Calculations on Ta2Mo2CN3 [P4/mmm] (at 8 GPa) with r2SCAN yield an atomic volume of 10.3 Å³/atom. With LDA, we obtain for Cu<sub>2</sub>InO<sub>4</sub>Sc [#12] (remark: doubtful) a hole effective mass m<sub>h</sub>* harmonically averaged over directions of 3.552 m₀. With PBEsol, we obtain for TiTaNb4N6 [P3m1] a density of electronic states g(E) within roughly 0.4 eV on either side of the Fermi level of 0.289 states/eV per atom. In experiments on Si0.5Ge0.5 (diamond-type random alloy, Fd-3m), the highest zone-centre phonon is 490 cm⁻¹ (film, 300 K, Raman scattering). With PBEsol, we obtain for zinc-blende SiGe [F-43m] (remark: without LO-TO splitting) an ω<sub>max</sub>(Γ) of 407 cm-1. Calculations on a sheet of BiSb3Te6 with PBE yield an a of 4.323 Å, a cell length b of 24.47 Å, an average nearest-neighbour interatomic distance of 2.871 Å and a thickness between the outermost atoms of 4.205 Å. With PBEsol, we obtain for ClNPt<sub>2</sub> [#115] (remark: without LO-TO splitting) an ω<sub>max</sub>(Γ) of 739 cm-1. Calculations on Nb<sub>4</sub>P<sub>5</sub>Ta [#12] with MACE-MPA-0 (machine-learned potential) yield a bulk modulus B of 147 GPa. With PET-OMAD-S+D3(BJ) (machine-learned potential), we obtain for Cs2NaInCl6 [Fm-3m] (-1.6% biaxial strain in the (001) plane) an E<sub>strain</sub> of 2.749 meV/atom and a mean in-plane stress (negative in compression) of -1.054 GPa. With MACE-MPA-0 (machine-learned potential), we obtain for AgAsSr [#194] (+1.2% uniaxial deformation along [1-100]) an E<sub>strain</sub> of 1.027 meV/atom and a uniaxial normal stress (compression negative) of 1.067 GPa. Calculations on β-Ga<sub>2</sub>O<sub>3</sub> [#12] (-1.2% (001) biaxial strain) with GFN1-xTB (tight binding) yield an E<sub>strain</sub> of 2.497 meV/atom and a mean in-plane stress (negative in compression) of -3.065 GPa. With PBEsol, we obtain for C<sub>3</sub>Ge<sub>3</sub>Si<sub>5</sub>Zr [#156] a ΔE<sub>f</sub> of 0.22 eV per atom. With HSE06, we obtain for O<sub>2</sub>PbSTi [#123] (external pressure of 2.5 GPa) a computed direct band gap of 0.702 eV. With LDA, we obtain for AuLiS<sub>2</sub> [#58] a shear sound speed (polycrystalline) of 1.535 km/s and a θ<sub>D</sub> from the mean sound velocity of 196.7 K. With PBEsol, we obtain for Nb4VN5 [I4/mmm] (remark: doubtful: it includes the strain energy of another functional's geometry) a ΔE<sub>f</sub> of -1.37 eV per atom. Calculations on BeCd<sub>2</sub>HgTe<sub>4</sub> [#6] (+1.5% (010) biaxial strain) with PBE yield a CBM effective mass of 0.06 m₀. Calculations on Ge<sub>2</sub>NiPd [#11] (biaxially strained by +4.5% in the (010) plane, cell otherwise fixed) with PET-OMAD-S (machine-learned potential) yield an E<sub>strain</sub> of 47.77 meV/atom and a mean in-plane stress (negative in compression) of 10.61 GPa. With PBE+D3(BJ), we obtain for STeW [#6] a ρ of 9.098 g/cc and an average nearest-neighbour interatomic distance of 2.509 Å. Calculations on Mg<sub>6</sub>S<sub>3</sub>Se<sub>2</sub>Te [#123] with PBEsol (remark: doubtful: it includes the strain energy of another functional's geometry) yield a ΔE<sub>f</sub> of -1.28 eV per atom. Calculations on TaAsCl [R3m] (at 1 GPa) with PBE+D3(BJ) yield an a of 3.071 Å, a lattice parameter c of 41.68 Å, a ρ of 8.528 g/cc, an average nearest-neighbour interatomic distance of 2.613 Å, a shortest bond length from Cl to its first coordination sphere of 2.524 Å and a maximum distance from Cl to its first-shell neighbors of 2.525 Å. With MACE-MPA-0 (machine-learned potential), we obtain for CrCu<sub>2</sub>O<sub>4</sub> [#15] a wavenumber of the lowest-lying optical phonon at the Brillouin zone centre (negative if imaginary) of 121.7 cm-1. With PBE, we obtain for Sr2HfPbO6 [P4/mmm] (remark: without LO-TO splitting) an ω<sub>max</sub>(Γ) of 731 cm-1. Measurements on unstrained AlNi (CsCl structure, Pm-3m) find a band gap of 0 eV (metallic, no gap). With rSCAN, we obtain for beta-AlNi (+0.75% (111) biaxial strain) a computed bandgap of 0.00 eV. In the lab, KAuO2 (Pmmm) shows a volume of 15.75 Å³/atom (diffraction). Calculations on KAuO2 [Cmcm] with PBEsol yield an atomic volume of 19.1 Å³/atom. With PBEsol, we obtain for Fe<sub>2</sub>InP [#4] (-0.8% (100) biaxial strain) a maximum distance from Fe to its first-shell neighbors of 2.281 Å and a strain component in the direction normal to (100) of 0.847 %.